Simulation summary

| Formula | Space group | Case | Functional | Remark | Theoretical bandgap energy [eV] | measured |
|---|---|---|---|---|---|---|
| KLaHfTiO6 | F-43m | under 2 GPa | HSE03 | - | 3.6 | - |
| chalcopyrite silver gallium telluride | - | - | HSE06@PBE | - | 1.1 | band gap 1.36 eV |
| MgZnGe2O6 | R3 | at the lattice parameters of MgZnSn2O6 | PBEsol | - | 1.8 | - |
| WMoSSe3 | P3m1 | uniaxially strained by +1.6% along [11-20], zero transverse strain | GFN1-xTB (tight binding) | - | 0.6 | - |
| Mn-Au-Zn compound Mn3AuZn4 | Cmmm | - | PBEsol | - | 0.0 | - |
| aluminium fluoride | Pm-3m | -2% (001) biaxial strain | GW (G0W0 from PBEsol) | - | 12.5 | unstrained AlF3 (R-3c): band gap 11.0 eV (approximate value) |
| aluminum nitride | F-43m | under 3 GPa | PBEsol0 | - | 5.2 | AlN (zincblende, F-43m) at ambient pressure: band gap 5.34 eV |
| RbLiTa2O6 (rubidium lithium tantalum oxide) | Pmm2 | uniaxial strain ε = -1% along [100] | optB88-vdW | - | 2.4 | - |
| Sr2HfMnO6 (strontium hafnium manganese oxide) | P4/mmm | under 20 GPa | PBE | not the ground state | 0.0 | - |
| rock-salt PbTe | Fm-3m | - | PBEsol | - | 0.6 | band gap 0.3 eV (298 K) |
| In6Ga2Se5S3 | Pm | -2.4% (001) biaxial strain | PBE+D3(BJ) | - | 1.0 | - |
| hexagonal Mg2Ni | P6222 | +2.4% biaxial strain in the (11-20) plane, other dimensions held | LDA | - | 0.0 | - |
| wurtzite gallium antimonide | - | -0.5% (0001) biaxial strain | r²SCAN | - | 0.5 | GaSb (P63mc): band gap 0.84 eV (nanostructure, monochromated valence EELS onset) |
| InGa2P3 (indium gallium phosphide) | I-4m2 | ε_biax = +2.25% in the (110) plane, all other strains zero | PBE+D3 | - | 1.0 | - |
| willemite-II silicon nitride | - | -1% (111) biaxial strain | HSE06@PBE | - | 5.5 | unstrained Si3N4 (amorphous): band gap 5.0 eV (stoichiometric) |
| NbN | Fm-3m | on the lattice of HfN | LDA | - | 0.0 | unstrained NbN (δ, cubic, Fm-3m): band gap 0 eV (a metal, no gap) |
| rutile germania | - | - | RPBE | - | 0.5 | band gap 4.68 eV (rutile) |
| K2HF | P4/mmm | +3% (110) biaxial strain | HSE06 | - | 5.0 | - |
| RbLuSe2 (rubidium lutetium selenide) | R-3m | - | LDA (VWN) | - | 1.8 | - |
| LaScAlBiO6 | Pm | at the lattice parameters of LaScTiBiO6 | optB86b-vdW | - | 2.0 | - |
| Ta2Cr3NbC6 | Pmmm | +1.5% uniaxial strain along [010], other dimensions held | LDA | - | 0.0 | - |
| stishovite (silica) | - | - | PBE | - | 5.4 | optical gap 8.75 eV (single crystal, 290 K, optical absorption threshold) |
| MoPt2-type VNi2 | - | uniaxial strain ε = +2% along [100] | WC | - | 0.0 | - |
| Pb2HfZrO6 (lead hafnium zirconium oxide) | R3m | - | PBE0 | doubtful: the step to a band edge, which was taken from another method's bands, may not hold here | 5.1 | - |